Crystal & Symmetry & Theory & V/N [Å³/atom] & expt. \\
\hline
C6H15N3O10P2 & P21 & r²SCAN+rVV10 & 8.9 & volume = 9.30 Å³/atom (294 K, diffraction) \\
C$_{7}$H$_{7}$IN$_{2}$O$_{3}$ & P-1, No. 2 & r²SCAN+rVV10 & 10.8 & volume = 11.29 Å³/atom (120 K, diffraction) \\
Ir$_{2}$RaAs$_{2}$ & I4/mmm, No. 139 & r2SCAN & 22.3 & - \\
TlMg$_{2}$Li & Fm-3m, No. 225 & r2SCAN & 20.6 & volume = 19.97 Å³/atom (diffraction) \\
Nb3Al3C & Fd-3m & r2SCAN & 14.7 & - \\
Pb2NiPdO6 & R3 & r²SCAN+U & 12.4 & - \\
MnLi$_{2}$Br$_{6}$ & P-31m, No. 162 & r²SCAN+U+rVV10 & 25.1 & - \\
InRu$_{2}$La$_{2}$ & Immm, No. 71 & r2SCAN & 23.7 & - \\